According to DFT (PBEsol), MgGaAlSe4 (space group I-4) (at 1 GPa) has a reciprocal of the direction-averaged inverse hole effective mass of 0.910 m_e.

According to optB88-vdW, orthorhombic SnZrPb$_2$O$_6$ (space group Pmm2, no. 25) (under biaxial strain of -0.5% in the (001) plane) has a reciprocal of the direction-averaged inverse hole effective mass of 0.678 m_e.

According to AM05, hexagonal AlYLa$_2$O$_6$ (space group P$\bar{6}$m2, no. 187) (lattice fixed to that of La$_2$ScAlO$_6$) (remark: doubtful) has a reciprocal of the direction-averaged inverse hole effective mass of 2.224 m_e.

At the DFT (PBEsol) level, orthorhombic As$_3$N$_5$ (space group Imm2, no. 44) (under biaxial strain of +1.2% in the (100) plane) shows a reciprocal of the direction-averaged inverse hole effective mass of 1.406 m_e, a total energy per atom referenced to zero strain of 1.248 meV/atom and an average in-plane stress (tensile positive) of 1.663 GPa.

At the DFT-LDA level, rhombohedral TaLi$_2$AsO$_6$ (space group R3, no. 146) shows a reciprocal of the direction-averaged inverse hole effective mass of 2.157 m_e.

According to vdW-DF-cx, ferroelectric TaLiO$_3$ (under biaxial strain of -2.4% in the (11$\bar{2}$0) plane) (remark: doubtful) has a reciprocal of the direction-averaged inverse hole effective mass of 2.086 m_e.

At the MS2 level, a sheet of HfS2 shows a reciprocal of the direction-averaged inverse hole effective mass of 0.268 m_e.

At the DFT (PBEsol) level, Sc3AlN4 (space group P-43m) (+1.5% uniaxial strain along [110]) shows a reciprocal of the direction-averaged inverse hole effective mass of 2.014 m_e, a total energy per atom referenced to zero strain of 1.156 meV/atom and a uniaxial stress (tension positive) of 1.894 GPa.

According to rev-vdW-DF2, an atomically thin sheet of Ge$_2$SeTe has a reciprocal of the direction-averaged inverse hole effective mass of 0.138 m_e.

At the PW91 level, rhombohedral NbTaLi$_2$O$_6$ (space group R$\bar{3}$, no. 148) (uniaxial [1$\bar{1}$00] strain of -2%) (remark: doubtful) shows a reciprocal of the direction-averaged inverse hole effective mass of 1.742 m_e.

According to DFT-LDA, In₂GaAlO₆ (space group R3) has a reciprocal of the direction-averaged inverse hole effective mass of 1.683 m_e.

According to DFT (PBEsol), rhombohedral AlIn$_2$Sc$_2$N$_5$ (space group R3m, no. 160) (remark: doubtful) has a reciprocal of the direction-averaged inverse hole effective mass of 0.552 m_e.

At the DFT-LDA level, tetragonal Ti$_2$LaKO$_6$ (space group P4/mmm, no. 123) (+2% equibiaxial strain in (001), other strain components zero) (remark: doubtful) shows a reciprocal of the direction-averaged inverse hole effective mass of 1.187 m_e.

At the DFT (PBE) level, orthorhombic CrYO$_3$ (space group Pnma, no. 62) (under biaxial strain of +1% in the (100) plane) (remark: not the ground state) shows a reciprocal of the direction-averaged inverse hole effective mass of 2.389 m_e, a largest single-site spin moment (m$_{max}$) of 2.765 μ_B, a total energy per atom referenced to zero strain of 1.832 meV/atom and an average in-plane stress (tensile positive) of 2.784 GPa. Experiment gives CrYO3 (Pnma) an ordered moment of 2.45 μB (for Cr, at 12 K, by neutron diffraction, on a powder).

According to MS2, orthorhombic Zn$_2$CdMgO$_4$ (space group Amm2, no. 38) has a reciprocal of the direction-averaged inverse hole effective mass of 0.506 m_e.

According to r2SCAN meta-GGA, rhombohedral ScInN$_2$ (space group R3m, no. 160) has a reciprocal of the direction-averaged inverse hole effective mass of 0.915 m_e.

At the DFT (PBE) level, rhombohedral PtPbCl$_6$ (space group R$\bar{3}$m, no. 166) (remark: doubtful) shows a reciprocal of the direction-averaged inverse hole effective mass of 4.667 m_e.

At the SCAN level, LaScO3 (space group R-3c) (at 6 GPa) shows a reciprocal of the direction-averaged inverse hole effective mass of 0.853 m_e.

According to PBEsol+D3, monoclinic ZnMgBr$_4$ (space group P2/m, no. 10) (remark: doubtful) has a reciprocal of the direction-averaged inverse hole effective mass of 0.776 m_e.

At the DFT (PBEsol) level, orthorhombic TiZrSr$_2$O$_6$ (space group Amm2, no. 38) (under an applied pressure of 4 GPa) (remark: doubtful) shows a reciprocal of the direction-averaged inverse hole effective mass of 1.341 m_e.

At the PBE+D3 level, In3Ga2P4As (space group R3m) shows a reciprocal of the direction-averaged inverse hole effective mass of 0.109 m_e.

According to r2SCAN meta-GGA, tetragonal SnHfSi$_2$O$_8$ (space group I$\bar{4}$m2, no. 119) has a reciprocal of the direction-averaged inverse hole effective mass of 2.332 m_e.

According to DFT (PBEsol), PbGeSiN4 (space group I212121) (remark: doubtful) has a reciprocal of the direction-averaged inverse hole effective mass of 2.321 m_e.

At the DFT (PBE) level, LaInO3 (space group P3m1) (remark: doubtful) shows a reciprocal of the direction-averaged inverse hole effective mass of 1.639 m_e.